{"formula": "Au2CdSnSeSTe2", "sg": "Cm, no. 8", "xc": "r2SCAN", "lowest optical phonon at the zone centre (negative if imaginary) [cm⁻¹]": -33.47}
{"formula": "chalcopyrite ZnSiAs2", "xc": "PBEsol", "lowest optical phonon at the zone centre (negative if imaginary) [cm⁻¹]": 72.21, "mean lattice thermal conductivity at 300 K [W/(m K)]": 19.34, "lattice thermal conductivity across the c axis at 300 K [W/(m K)]": 19.69, "lattice thermal conductivity along the c axis at 300 K [W/(m K)]": 18.65, "mean lattice thermal conductivity at 300 K with a single isotope of each element [W/(m K)]": 20.01, "experiment": "thermal conductivity 14 W/(m K) (298 K), thermal conductivity 0.14 W/(cm K) (300 K)"}
{"formula": "BaMg2P2O8", "sg": "P-3, no. 147", "xc": "PBEsol", "static dielectric constant": 8.5}
{"formula": "half-Heusler TiIrSb", "case": "-2.4% axial strain in the [110] direction", "xc": "AM05", "volume [Å³/atom]": 18.7}
{"formula": "InTaO4", "sg": "C2/m, no. 12", "xc": "r2SCAN+D3(BJ)", "remark": "without LO-TO splitting", "highest zone-center phonon frequency [cm-1]": 969, "experiment": "InTaO4 (P2/c): highest zone-centre phonon 829 cm⁻¹ (powder, Raman scattering)"}
{"formula": "Sr2Li2SSeF2", "sg": "P4mm, no. 99", "xc": "PBEsol", "bulk modulus [GPa]": 52}
{"formula": "SbRh3", "sg": "Pm-3m", "xc": "BEEF-vdW", "lowest optical phonon at the zone centre (negative if imaginary) [cm⁻¹]": 113.3}
{"formula": "PtCoO2", "sg": "R-3m, no. 166", "case": "biaxial ε∥ = -1.2%, (0001) plane", "xc": "SCAN", "energy relative to the unstrained cell [meV/atom]": 4.694, "mean in-plane stress, positive in tension [GPa]": -6.110}
{"formula": "ZrRhPt", "sg": "P63/mmc", "xc": "HSE12s", "calculated band gap [eV]": 0.00}
{"formula": "VIr2Zn", "sg": "P4/mmm, no. 123", "case": "pressurized to 2 GPa", "xc": "PBEsol+DMFT", "largest lasting moment of a d shell in the paramagnet [μB]": 0.271, "largest instantaneous moment of a d shell [μB]": 1.802, "mass enhancement of the quasiparticles": 1.189}
{"formula": "Al2Ge2O7", "sg": "C2/m, no. 12", "xc": "PBEsol", "volume [Å³/atom]": 10.8, "experiment": "Al2Ge2O7 (C2/c): volume 11.39 Å³/atom (diffraction)"}
{"formula": "PMCA Cu2ZnSnS4", "case": "-3.6% biaxial (001) strain at constant perpendicular cell length", "xc": "v2-sregTM", "calculated smallest direct gap [eV]": 0.367}
{"formula": "Ca6Se3O2", "sg": "C2/m, no. 12", "case": "biaxial ε∥ = -0.5%, (001) plane", "xc": "GW (G0W0@HSE06)", "calculated band gap [eV]": 1.39}
{"formula": "BeZnPb2As4", "sg": "I-4, no. 82", "xc": "MACE-MPA-0 (machine-learned potential)", "formation energy [eV/atom]": -0.01}
{"formula": "MgZnO2", "sg": "P4/mmm, no. 123", "case": "pressurized to 10 GPa", "xc": "rigid-ion Morse (force field)", "volume [Å³/atom]": 8.8}
{"formula": "HfPb2GeO8", "sg": "Cmm2, no. 35", "xc": "LDA", "remark": "doubtful: it includes the strain energy of another functional's geometry", "formation energy [eV/atom]": -2.05}
{"formula": "BeZn4S4Te", "sg": "R3m, no. 160", "xc": "MACE-MPA-0 (machine-learned potential)", "remark": "without LO-TO splitting", "highest zone-center phonon frequency [cm-1]": 536}
{"formula": "Ca2Mg2Au4AlGa", "sg": "C222, no. 21", "xc": "PET-OMat-S (machine-learned potential)", "formation energy [eV/atom]": -0.64}
{"formula": "CoTiNi2N", "sg": "P4/mmm, no. 123", "xc": "MACE-MPA-0 (machine-learned potential)", "shear modulus (Hill average) [GPa]": 65.94, "Young's modulus (Hill average) [GPa]": 176.0, "elastic constant C11 [GPa]": 323.8, "elastic constant C12 [GPa]": 85.31, "elastic constant C13 [GPa]": 130.9, "elastic constant C33 [GPa]": 252.4}
{"formula": "Sr2ZnSeO6", "sg": "Fm-3m", "xc": "PBEsol", "Poisson's ratio (Hill average)": 0.270, "longitudinal speed of sound in a polycrystal [km/s]": 6.441, "transverse speed of sound in a polycrystal [km/s]": 3.617, "elastic Debye temperature [K]": 530.9}
{"formula": "CaMgIn4O8", "sg": "Pm, no. 6", "xc": "PBEsol", "formation energy [eV/atom]": -1.85}
{"formula": "LuOH", "sg": "R-3m, no. 166", "xc": "r2SCAN", "static dielectric constant": 14.3}
{"formula": "GaAlAsSb", "sg": "Pmm2", "xc": "r2SCAN-L", "formation energy [eV/atom]": -0.34}
{"formula": "MgZn4S5", "sg": "R-3m", "xc": "mBEEF", "hole mass (harmonic mean over directions) [m_e]": 0.614}
{"formula": "ZnCd2STe2", "sg": "I-4m2, no. 119", "xc": "PBEsol", "bulk modulus [GPa]": 50}
{"formula": "CrRh4", "sg": "I4/mmm, no. 139", "xc": "HSE06", "formation energy [eV/atom]": 0.18}
{"formula": "W3Te", "sg": "Pm-3n, no. 223", "xc": "SevenNet-l3i5 (machine-learned potential)", "lowest optical phonon at the zone centre (negative if imaginary) [cm⁻¹]": -45.89}
{"formula": "Ba2SrTe3", "sg": "P-3m1, no. 164", "xc": "PET-OMat-S (machine-learned potential)", "volume [Å³/atom]": 42.3}
{"formula": "Sr4NiPtCu2P4", "sg": "Imm2", "case": "-2% biaxial strain in the (001) plane", "xc": "HSE06", "volume [Å³/atom]": 20.3}
{"formula": "TiFe2Co2Au", "sg": "Imm2, no. 44", "xc": "TM", "remark": "doubtful: it includes the strain energy of another functional's geometry", "energy of mixing from TiCo4Au and TiFe4Au in the F-43m structure [meV/atom]": -38.01}
{"formula": "RbKNaTiOF5", "sg": "Imm2, no. 44", "xc": "HSE06", "remark": "doubtful: it includes the strain energy of another functional's geometry", "energy of mixing from K2NaTiOF5 and Rb2NaTiOF5 in the I4mm structure [meV/atom]": 1.630}
{"formula": "Cd4S3Se", "sg": "P3m1", "xc": "r2SCAN", "calculated band gap [eV]": 1.23}